First-principles data

## beryllium difluoride (BeF2) [Fm-3m]
HSE06@PBE results
calculated direct band gap: 9.847 eV

## In2AlP2Sb [I-4m2]
PBEsol0 results
calculated direct band gap: 1.617 eV

## half-Heusler HfPtGe [F-43m], +1.6% uniaxial strain along [001]
AM05 results
calculated direct band gap: 1.245 eV

## rhombohedral Al4C3 [R-3m], +2.4% uniaxial strain along [0001], other dimensions held
HSE results
calculated direct band gap: 2.934 eV

## AlBN2 [Cm]
HSE06@PBE results
calculated direct band gap: 4.789 eV

## indium monophosphide (InP), external pressure of 1.5 GPa
GW (G0W0@LDA) results
calculated direct band gap: 1.368 eV
experimental value: InP (cubic, F-43m) at ambient pressure: band gap 1.34 eV (293 K)

## AlBAs2 [P-4m2]
GLLB-SC results
calculated direct band gap: 1.138 eV

## cadmium(II) telluride (CdTe), ε_[001] = +3%, uniaxial
GW (G0W0@PBE) results
calculated direct band gap: 1.344 eV
experimental value: unstrained CdTe (F-43m): band gap 1.44 eV

## rocksalt magnesium selenide
LDA+SOC results
calculated direct band gap: 2.478 eV
experimental value: MgSe (zinc blende, F-43m): band gap 4.05 eV (300 K)

## C [Fd-3m]
rSCAN results
calculated direct band gap: 5.875 eV
experimental value: smallest direct gap 7.4 eV (diamond, 298 K)

## tetragonal silicon(IV) sulfide [I-42d], (001) in-plane biaxial strain of -1.5%
HSE06@PBE results
calculated direct band gap: 4.003 eV

## GaInN2 [P3m1]
SCAN results
calculated direct band gap: 0.600 eV
experimental value: In0.5Ga0.5N (alloy, wurtzite, P63mc): band gap 1.75 eV (film, 295 K, optical absorption)

## wurtzite InN [P63mc], +3% biaxial strain in the (0001) plane
r²SCAN results
remark: doubtful: the gap is so narrow that the bands may be crossed or inverted
calculated direct band gap: 0.093 eV
experimental value: unstrained InN (P63mc): band gap 0.7 eV (photoluminescence)

## TlGaPAs [R3m]
PBEsol0 results
calculated direct band gap: 0.827 eV

## hexagonal LiO [P63/mmc]
rev-vdW-DF2 results
calculated direct band gap: 2.044 eV
experimental value: optical gap 3.0 eV (powder, 295 K, UV/Vis diffuse reflectance)

## CaAlSiH [P3m1]
HSE06@PBE results
calculated direct band gap: 1.686 eV

## magnesite (magnesium carbonate)
HSE06@PBE results
calculated direct band gap: 7.669 eV

## aluminium antimonide (AlSb)
r²SCAN results
calculated direct band gap: 2.004 eV
experimental value: smallest direct gap 2.3 eV

## lead bromide chloride (PbBrCl) [P4/nmm]
PBE0@PBE results
calculated direct band gap: 4.451 eV

## zincblende boron monophosphide, ε_[001] = +0.8%, uniaxial
PBE0@PBE results
calculated direct band gap: 4.923 eV
experimental value: BP (F-43m): smallest direct gap 4.25 eV (film, photo- and electroreflectance)

## zinc monoselenide (ZnSe)
PBE0@PBE results
calculated direct band gap: 3.126 eV
experimental value: band gap 2.6 eV (0 K)

## CsAu [Pm-3m]
HSE06@PBE results
calculated direct band gap: 1.501 eV

## zinc monoxide (ZnO) [F-43m], external pressure of 2 GPa
HSE06@PBE results
calculated direct band gap: 2.480 eV
experimental value: ZnO (zinc blende, F-43m) at ambient pressure: band gap 3.27 eV

## sodium antimony hexafluoride (NaSbF6) [Fm-3m], uniaxial strain ∥ [111]: +3%, transverse dimensions constant
HSE06@PBE results
calculated direct band gap: 7.658 eV